Cu3 Ga4 Ti1 in P4/mmm was studied in HSE06 hybrid DFT, where its formation energy equals -0.18 eV atom⁻¹. Cd1 Mg1 Sc2 in Fm-3m was studied in DFT (PBEsol), where its total EPC strength λ equals 0.205 and its mean free path of electrons at 300 K equals 4.721 nm. Within r²SCAN+D3(BJ)-ATM, Cs3 Mo1 Na1 O8 W1 in P3m1 (+1% biaxial strain in the (0001) plane) is found to have an average high-frequency dielectric constant of 2.692, a directionally averaged long-wavelength refractive index of 1.641 and a signed birefringence (nε − nω) of 0.033. Within HSE06 hybrid DFT, Hg2 Mg3 S4 Se2 Zn1 in Pm is found to have a mean interatomic distance between zinc and its 4 nearest neighbouring atoms of 2.443 Å and a mean interatomic distance between magnesium and its 4 nearest neighbouring atoms of 2.487 Å. Within MACE-MPA-0 (machine-learned potential), Ag4 Ge1 Se6 Si1 in Cm is found to have a lowest optical phonon frequency at Γ (imaginary shown as negative) of 23.87 cm^-1. Within r²SCAN+D3(BJ), Nb1 Re1 S3 Se1 in P3m1 is found to have an incompressibility of 53 GPa. Within HSE06 hybrid DFT, Ca1 Mg1 S1 Se1 in Amm2 (-2.4% uniaxial strain along [010]) is found to have a longest Ca bond length in the first coordination shell of 3.033 Å and a ⟨ε⊥⟩ of 0.543 %. Within r2SCAN meta-GGA, Ba6GeO8 in Fm-3m is found to have a crystallographic density Dx of 5.625 g/cm³, an average nearest-neighbor distance ⟨dNN⟩ of 2.363 Å, a cell length a of 10.66 Å and an avg. NN distance at the Ba site (6 neighbors) of 2.715 Å. Within r2SCAN meta-GGA, In4 P4 Se1 Zn1 in R3m is found to have a crystallographic density Dx of 4.782 g/cm³, an average nearest-neighbor distance ⟨dNN⟩ of 2.497 Å, a cell length a of 4.154 Å, a lattice parameter c of 50.71 Å and an avg. NN distance at the Zn site (4 neighbors) of 2.490 Å. Br1 Cs1 H1 I1 in Pm was studied in PET-MAD-S 1.6 (machine-learned potential) (remark: without LO-TO splitting), where its highest Γ-point phonon frequency equals 1155 cm^-1. LuMoO4F in P-1 was studied in optB88-vdW, where its cell volume per atom equals 15.6 Å³/atom. Sc3Ti3Ru2Al4 in I4/mmm was studied in r2SCAN meta-GGA, where its cell length a equals 4.536 Å, its lattice parameter c equals 19.49 Å, its crystallographic density Dx equals 4.874 g/cm³, its average nearest-neighbor distance ⟨dNN⟩ equals 2.757 Å, its minimum first-shell distance around Sc equals 2.734 Å and its longest Sc bond length in the first coordination shell equals 3.433 Å. Within r2SCAN meta-GGA, CaTlSbBr2Cl4 in C2 (remark: doubtful) is found to have an average electron effective mass of 1.14 m0. IrAsSe in P213 was studied in GW (G₀W₀@HSE06), where its calculated VBM–CBM gap equals 2.00 eV. Within DFT-LDA, Ag1 Sc1 Se2 in I-42d (on the lattice of AgInSe2) is found to have a calculated VBM–CBM gap of 1.60 eV. Cs5RbAu4I2 in C2/m was studied in MACE-MPA-0 (machine-learned potential), where its cell volume per atom equals 51.4 Å³/atom. Ir1 Ru1 Sc1 Zr1 in F-43m was studied in DFT (PBEsol), where its lowest optical phonon frequency at Γ (imaginary shown as negative) equals 163.0 cm^-1, its total EPC strength λ equals 0.162 and its mean free path of electrons at 300 K equals 25.62 nm. Within PBEsol+DMFT, Ga1 Na1 Rh1 in P4/nmm is found to have a max. long-lived d moment (PM state) of 0.015 Bohr magnetons, a max. instantaneous d moment of 1.129 Bohr magnetons and a quasiparticle mass enhancement factor m*/mb of 1.051. Cu1 La2 Li1 O2 Te2 in P-4m2 was studied in HSE06 hybrid DFT, where its calculated VBM–CBM gap equals 2.65 eV. Within HSE12s, Cu1 Ga2 Pd3 in P4/mmm is found to have a calculated VBM–CBM gap of 0.00 eV. B1 P2 Ti6 in P-62m was studied in MACE-MPA-0 (machine-learned potential), where its stiffness matrix element C44 equals 117.9 GPa, its Poisson's ratio νH in the Hill approximation equals 0.258, its speed of sound (longitudinal, polycrystalline) equals 7.804 km/s, its aggregate shear-wave velocity VS equals 4.455 km/s and its Debye temperature from elastic constants equals 613.4 K. A15 V3Au in Pm-3n (+0.8% biaxial strain in the (110) plane) was studied in r2SCAN meta-GGA, where its cell volume per atom equals 14.3 Å³/atom. In the lab, unstrained V3Au (Pm-3m) shows a volume of 15.57 Å³/atom (diffraction). TaTiSi2P2 in P4mm was studied in PET-OMAD-S (machine-learned potential), where its incompressibility equals 157 GPa. Within HSE06 hybrid DFT, Be2 Cd3 S3 Te2 in R3m is found to have an average electron effective mass of 0.20 m0.